DFT results

Task: estimate the PET-OMat-S (machine-learned potential) result for SnPbO2Se in P4/mmm, no. 123.
Answer: min. optical phonon freq. at Γ (imag. as negative) -137.2 cm⁻¹

Task: estimate the PBEsol+U result for lead chromium oxide (PbCrO2) in P4/mmm, no. 123.
Answer: magnetic moment per atom 0.0 μB/atom

Task: estimate the SevenNet-0+D3(BJ) (machine-learned potential) result for copper indium aluminum oxide (Cu2InAlO4) in P2/m, no. 10.
Answer: Voigt–Reuss–Hill shear modulus 40.80 GPa, aggregate Young's modulus Y (VRH) 112.1 GPa, Poisson's ratio (Voigt–Reuss–Hill average) 0.374, speed of sound (longitudinal, polycrystalline) 5.920 km/s, shear sound speed (polycrystalline) 2.655 km/s and Debye temperature (elastic) 390.1 K

Q: What does SevenNet-l3i5 (machine-learned potential) give for rubidium niobium sulfide (RbNbS3) in Amm2, no. 38 (remark: without LO-TO splitting)?
A: The top zone-centre optical mode is 410 cm⁻¹.

Q: What does PET-OMAD-S (machine-learned potential) give for orthorhombic ZnSiN2 in Pna2_1, no. 33?
A: The mean atomic volume is 10 Å^3/atom.

Q: What does PBEsol give for Co in Fm-3m, no. 225?
A: The elastic tensor component C12 is 195.8 GPa, the elastic tensor component C44 is 162.9 GPa and the largest local spin magnetic moment μ_spin is 1.631 μB.
Experiment gives it a C12 of 160 GPa (298 K) and a C44 of 92 GPa (298 K). Experiment gives Co (cubic close-packed (fcc), nanocrystalline, Fm-3m) an ordered moment of 1.8 μB (film, 21.6 nm, for Co, 300 K, SQUID magnetometry).

Q: What does PBE+D3(BJ) give for ZnIn2 in I4/mcm (+1.6% uniaxial strain along [001])?
A: The density of states N(E) averaged over approximately EF ± 0.2 eV is 0.397 states/eV per atom.

Q: What does revPBE give for zinc-blende SiGe in F-43m (remark: doubtful: it includes the strain energy of another functional's geometry)?
A: The ΔE relative to Cm is 9.50 meV atom⁻¹.

Task: estimate the LDA result for titanium niobium tantalum carbide (Ti2NbTa2C5) in Imm2, no. 44.
Answer: density of states N(E) averaged over approximately EF ± 0.2 eV 0.332 states/eV per atom

Task: estimate the SevenNet-l3i5 (machine-learned potential) result for barium zirconium lead selenide (BaZrPb2Se7) in Imma, no. 74 (P = 4.5 GPa).
Answer: mean atomic volume 29 Å^3/atom

Q: What does r2SCAN give for BaSrTi2O6 in Amm2?
A: The calculated band gap is 2.5 eV.
In the lab, Ba0.5Sr0.5TiO3 (alloy, Pm-3m) shows an optical gap of 3.2 eV (film, spin-coated at 8000 rpm on Si, annealed at 850 C, Tauc plot from reflectance).

Task: estimate the r2SCAN result for In2PAs in Cm, no. 8.
Answer: mean atomic volume 27 Å^3/atom

Task: estimate the PBEsol result for CuInSe2 in P-4m2.
Answer: mean atomic volume 24 Å^3/atom
In experiments on CuInSe2 (I-42d), the volume is 24.24 Å³/atom (diffraction).

Q: What does PBE give for Zr3Ge3N8 in R3, no. 146 (remark: doubtful: the cell is unstable against strain in DFT)?
A: The elastic tensor component C11 is 116.3 GPa, the elastic tensor component C12 is 118.1 GPa, the elastic tensor component C13 is 133.3 GPa, the elastic tensor component C33 is 228.4 GPa and the elastic tensor component C44 is 37.07 GPa.

Task: estimate the GLLB-SC result for an isolated sheet of BiSb5S9.
Answer: calculated smallest valence-to-conduction band gap at the same k-point 1.549 eV

Q: What does r2SCAN give for Zn2Al5 in C2/m (+3% biaxial strain in the (001) plane, other dimensions held)?
A: The calculated band gap is 0.0 eV.

Q: What does PBE+D3(BJ) give for Ga3InSe2S2 in P3m1, no. 156 (uniaxial [1-100] strain of +3%)?
A: The lattice parameter a is 3.828 Å, the lattice parameter c is 15.80 Å, the ρ_calc is 4.607 g/cc, the mean distance to the closest neighbouring atom is 2.460 Å, the shortest In–neighbor distance in the first coordination shell is 2.511 Å and the maximum first-shell In–neighbour separation r_max is 2.624 Å.

Task: estimate the PBEsol+U result for corundum V2O3 in R-3c, no. 167 (+1.5% isotropic strain within the (0001) plane).
Answer: calculated band gap 0.0 eV
Experimentally, unstrained V2O3 (phase not stated) has a band gap of 0.66 eV (70 K).

Q: What does PBEsol give for AlGa4P3As2 in Cm, no. 8 (remark: doubtful)?
A: The me* is 0.26 m_0.

Q: What does r2SCAN give for an isolated sheet of tungsten molybdenum selenide (WMoSe4) (remark: doubtful: it includes the strain energy of another functional's geometry)?
A: The formation energy from the elements is -0.6 eV per atom.

Task: estimate the PBE result for ZrGeO4 in P2/c, no. 13.
Answer: mean atomic volume 13 Å^3/atom
As measured, ZrGeO4 (I41/a) has a volume of 10.41 Å³/atom (diffraction).

Q: What does PBEsol give for Fe4O5 in Cmcm (remark: not the ground state)?
A: The largest local spin magnetic moment μ_spin is 3.844 μB.

Q: What does LDA give for vanadium fluoride (VF3) in R-3c, no. 167?
A: The density of states N(E) averaged over approximately EF ± 0.4 eV is 0.632 states/eV per atom, the DOS spin polarization near EF is 99.99 % and the largest local spin magnetic moment μ_spin is 2.034 μB.

Task: estimate the r2SCAN result for D022 Al3V in I4/mmm, no. 139 (remark: doubtful).
Answer: density of states N(E) averaged over approximately EF ± 0.2 eV 0.158 states/eV per atom